Computed values

Task: estimate the PBEsol result for trigonal Fe2Co [P-3m1] (+2.4% (0001) biaxial strain).
Answer: density of electronic states g(E) within roughly 0.2 eV on either side of the Fermi level 0.666 states/eV per atom, mean Fermi velocity ⟨v_F⟩ 4.090 10⁵ m/s, DOS spin polarization near E_F -47.29 %, maximum site-projected spin moment 2.544 μB, magnetocrystalline anisotropy energy (MAE, easy axis positive) 0.053 meV per atom and magnetocrystalline anisotropy energy per unit volume (positive values favor an easy axis) 0.752 MJ/m³

Q: What does r²SCAN+D3(BJ) give for monoclinic C10H2Cl2O2S2 [P21/c]?
A: The smallest first-neighbour distance of hydrogen is 1.078 angstrom and the longest H–X distance (X = first-shell neighbor) is 1.080 angstrom.

Task: estimate the HSE06 result for tetragonal Ba2InO4 [I4/mmm].
Answer: B_0 98 GPa

Task: estimate the HSE06 result for trigonal TaFeAgO6 [P312].
Answer: magnetic moment per atom 0.2 Bohr magnetons per atom

Q: What does r2SCAN give for hexagonal IrNi3SiGe [P-6m2]?
A: The atomic volume is 12 A^3/atom.

Q: What does MACE-MPA-0 (machine-learned potential) give for hexagonal NaAlAsH [P63mc]?
A: The Voigt–Reuss–Hill shear modulus is 20.72 GPa, the Hill-averaged Young's modulus is 52.47 GPa, the second-order elastic constant C11 is 90.74 GPa, the second-order elastic constant C12 is 35.09 GPa, the second-order elastic constant C13 is 19.05 GPa and the second-order elastic constant C33 is 41.31 GPa.

Task: estimate the BLYP result for rhombohedral Pb2LaTaO6 [R-3].
Answer: atomic volume 17 A^3/atom

Q: What does r²SCAN+D3(BJ) give for C48H20I4 [P-1]?
A: The atomic volume is 11 A^3/atom.

Q: What does MACE-MPA-0 (machine-learned potential) give for tetragonal Hf3Fe2Cu [P4/mmm]?
A: The minimum optical phonon frequency ω_min at the Γ point (imaginary modes negative) is 52.46 cm^-1.

Task: estimate the LDA result for monoclinic HfAl3C2N2 [C2/m] (with the lattice vectors of HfMo3C2N2).
Answer: density of electronic states g(E) within roughly 0.2 eV on either side of the Fermi level 0.262 states/eV per atom

Task: estimate the r2SCAN result for SrBa2YTe4 [P2/m].
Answer: atomic volume 38 A^3/atom

When unstrained BiBr3 (C2/m) is measured, the volume is 36.37 Å³/atom (diffraction).
Q: What does r²SCAN+D3(BJ) give for monoclinic BiBr3 [P21/c] (+1% [010] uniaxial strain)?
A: The atomic volume is 36 A^3/atom.